DFT results

In the lab, unstrained MgGeO3 (Pbca) shows an optical gap of 5.68 eV (polycrystal, 295 K, diffuse reflectance). At the DD-RSH-CAM level, post-perovskite MgGeO₃ (-2% biaxial strain in the (010) plane) shows a calculated Eg of 6.94 eV.
At the r2SCAN+SOC level, MoAl (Fd-3m) shows a density of states within about 0.2 eV of the Fermi energy of 0.242 states/eV per atom.